We ran PET-MAD-S 1.6 (machine-learned potential) on CaZnPI in R3m (remark: without LO-TO splitting) and found that its top zone-centre optical mode is 289 cm⁻¹. When wurtzite GaP in P63mc (biaxially strained by +0.8% in the (10-10) plane) is calculated with GW (G0W0@PBE), the calculated Eg is 1.99 eV. Experimentally, GaP (P63mc) has a band gap of 2.19 eV (nanostructure, film, 10 K, photoluminescence excitation). When MgSiN2 in R3m (biaxially strained by +1.5% in the (0001) plane) is calculated with PBE (remark: doubtful), the εs is 10.1. In experiments on unstrained MgSiN2 (Pna21), the static permittivity is 9.5 (powder). When AgFeO2 in Cmcm (+3% axial strain along [100] at fixed cross-section) is calculated with PET-OMat-S (machine-learned potential), the Γ-point frequency of the computational cell's topmost phonon branch is 616.6 cm⁻¹, the strain energy is 6.716 meV atom⁻¹ and the stress along the uniaxial loading direction (positive for tension) is 5.351 GPa. When Cu2InAlO4 in Imm2 (+1% biaxial strain in the (100) plane) is calculated with PBE, the unit cell dimension a is 3.076 angstrom, the cell parameter along the b axis is 23.25 angstrom, the c lattice constant is 5.538 angstrom, the mass per unit volume is 5.584 g cm⁻³, the avg. NN distance rNN is 1.926 angstrom and the minimum first-shell coordination distance d_min of Al is 1.941 angstrom. When Mg2Pb3S4Se in Imm2 (biaxially strained by +3% in the (001) plane) is calculated with rev-vdW-DF2, the harmonic mean of the directional hole effective masses is 0.424 mₑ. When Ir7Pt in Cmmm (+2.4% (010) biaxial strain, out-of-plane dimension fixed) is calculated with vdW-DF-C09, the calculated Eg is 0.00 eV. When Mo4SSeTe6 in Pm (-0.5% uniaxial strain along [010]) is calculated with PBE+D3(BJ), the atomic volume is 22.5 A^3/atom. We ran LDA on SnTiS2Se2 in P3m1 (biaxially strained by +1% in the (0001) plane) and found that its atomic volume is 21.1 A^3/atom. When ScMn5Sn2C2 in I4/mmm (-1.5% biaxial strain in the (110) plane) is calculated with PBE, the spin polarization around the Fermi energy is -30.76 %, the maximum local spin moment is 2.796 μB, the strain energy is 2.600 meV atom⁻¹ and the half-trace of the in-plane stress tensor (compression negative) is -2.306 GPa. When Ge3Si3N8 in P-6 (+2% biaxial strain in the (0001) plane) is calculated with PBEsol, the me* is 0.35 mₑ. We ran PBEsol on a two-dimensional structure of Bi5SbSeTe8 (+1.5% uniaxial strain along the shortest lattice vector) and found that its strain energy is 1.205 meV atom⁻¹ and its uniaxial stress as force per unit width (positive for tension) is 0.800 N/m.